Simulation summary

ordered In<sub>0.5</sub>Sc<sub>0.5</sub>N (P3m1), -2% [1-100] uniaxial strain | rev-vdW-DF2 | energy relative to the unstrained cell 2.510 meV/atom | uniaxial stress, positive in tension -2.606 GPa
Pb<sub>2</sub>GeSe<sub>3</sub> (P3m1), P3m1 configuration, 33% heteroatomic pairs | PET-MAD-S 1.6 (machine-learned potential) | highest zone-centre vibration of the computed cell 186.3 cm⁻¹
ordered TiSi<sub>0.5</sub>Ge<sub>0.5</sub> (P-6m2), -2.4% biaxial strain in (0001), no Poisson relaxation | optB88-vdW | lowest optical phonon at the zone centre (negative if imaginary) 186.3 cm⁻¹
ordered ZrS<sub>1.5</sub>Se<sub>0.5</sub> (P3m1) | HSE06 | calculated band gap 1.06 eV
CSi9 (Imm2) | PET-OMat-S (machine-learned potential) | volume 18.0 Å³ per atom
beta-quartz GeO2 (P6222), at 6 GPa | HSE06@PBE | calculated band gap 5.36 eV [measured: GeO2 (rutile, P42/mnm) at ambient pressure: band gap = 4.68 eV (10 K, optical absorption)]
GeTe, nanosheet | HSE06@PBE | electron affinity 3.23 eV
LaSc2LuO6 (R3) | r2SCAN+D3(BJ)-ATM | mean electron mass 1.78 electron masses
δ′-Ti2N (I41/amd), +2% biaxial strain in the (100) plane | PET-MAD-S 1.6 (machine-learned potential) | volume 12.9 Å³ per atom [measured: unstrained Ti2N (I41/amd): volume = 12.58 Å³/atom (diffraction)]
BiAsO<sub>4</sub> (I-4), under 1 GPa pressure | PBEsol (remark: without LO-TO splitting) | top optical phonon 805 cm⁻¹
CrMoB<sub>8</sub> (C2/m), (010) plane strained biaxially by +1% | PBEsol | density of states within about 0.2 eV of the Fermi level 0.096 states/eV per atom | energy relative to the unstrained cell 3.660 meV/atom | mean in-plane stress, positive in tension 7.690 GPa
ordered AlP<sub>0.25</sub>As<sub>0.75</sub> (Cm) | GFN1-xTB (tight binding) | bulk modulus 68 GPa
ordered Sn<sub>0.5</sub>Si<sub>0.5</sub>O<sub>2</sub> (Pmn2<sub>1</sub>), (001) plane strained biaxially by +1% | vdW-DF-C09 | hole mass (harmonic mean over directions) 2.142 m_e | energy relative to the unstrained cell 2.229 meV/atom | mean in-plane stress, positive in tension 3.479 GPa
ZnFeSe2 (P-4m2), -2% uniaxial strain along [001] | rev-vdW-DF2 | net moment 0.00 μB per atom
ordered HfGe<sub>0.5</sub>Sn<sub>0.5</sub> (R3m) | r2SCAN | volume 22.4 Å³ per atom
B3 AlAs, (110) plane strained biaxially by -3% | PBEsol | density 3.840 g/cm³ | mean distance to the nearest neighbour 2.415 Å | shortest distance from Al to its first shell of neighbours 2.415 Å | longest distance from Al to its first shell of neighbours 2.444 Å | strain normal to the (110) plane 2.178 % [measured: unstrained AlAs (F-43m): density = 3.7 g/cm³]
PtHg<sub>4</sub> (Im-3m) | LDA | density of states within about 0.2 eV of the Fermi level 0.202 states/eV per atom
Fe<sub>3</sub>CoPt<sub>3</sub>Ni<sub>5</sub> (Pmmm), applied [001]–[100] shear of +1.5% | PBE | density of states within about 0.4 eV of the Fermi level 0.827 states/eV per atom | spin polarisation near the Fermi level -52.08 % | largest spin moment on one atom 3.051 μB
Ag<sub>6</sub>SiSb (Pmm2) | PET-OMAD-S (machine-learned potential) (remark: without LO-TO splitting) | top optical phonon 176 cm⁻¹
MnFePt<sub>2</sub> (Pmmm) | MACE-MPA-0 (machine-learned potential) (remark: not the ground state) | shear modulus (Hill average) 71.04 GPa | Young's modulus (Hill average) 189.8 GPa | Poisson's ratio (Hill average) 0.336 | longitudinal speed of sound in a polycrystal 4.469 km/s | transverse speed of sound in a polycrystal 2.220 km/s | elastic Debye temperature 304.7 K
Ag<sub>6</sub>BSi<sub>2</sub> (P-62m) | SevenNet-0 (machine-learned potential) | elastic constant C44 7.95 GPa | Poisson's ratio (Hill average) 0.462
ordered Mg<sub>0.75</sub>Zn<sub>0.25</sub>O (Cmmm), +2.4% biaxial strain in (001), no Poisson relaxation | PBE (remark: without LO-TO splitting) | top optical phonon 510 cm⁻¹
GeTiO<sub>3</sub> (Pm-3m) | WC | mean electron mass 0.27 electron masses
Cr<sub>2</sub>V<sub>2</sub>O<sub>7</sub> (Ima2) | r2SCAN | net moment 0.73 μB per atom
FePd (P6<sub>3</sub>/mmc) | PBEsol | lowest optical phonon at the zone centre (negative if imaginary) 72.59 cm⁻¹
Sc<sub>2</sub>GaIn<sub>3</sub>N<sub>6</sub> (Cm), (100) plane strained biaxially by -1% | PBE | calculated smallest direct gap 1.436 eV
Pt3IrSi4 (Cm) | PBEsol | density of states within about 0.4 eV of the Fermi level 0.222 states/eV per atom
K<sub>2</sub>AgCoF<sub>6</sub> (Fm-3m), (001) plane strained biaxially by -0.5% | PBEsol (remark: doubtful: the cells may differ in a second way, such as a distortion that only some of them made, so their differences needn't come from the stated change) | net moment 0.33 μB per atom
VMn<sub>2</sub>Si<sub>12</sub> (C2/c) | PBE | net moment 0.06 μB per atom
ordered Sn<sub>0.5</sub>Si<sub>1.5</sub>GeC (P3m1) | PET-MAD-S 1.6 (machine-learned potential) | shear modulus (Hill average) 59.18 GPa | Young's modulus (Hill average) 149.8 GPa | elastic constant C11 185.2 GPa | elastic constant C12 61.91 GPa | elastic constant C13 55.01 GPa | elastic constant C33 252.0 GPa
face-centered cubic Co, (001) plane strained biaxially by -2.4% | r2SCAN | net moment 1.83 μB per atom [measured: unstrained Co (fcc, Fm-3m): saturation moment per atom = 1.7 μB (bulk phase value)]
Pt<sub>3</sub>CoGe<sub>2</sub>Si<sub>2</sub> (Pm) | PBE | volume 15.3 Å³ per atom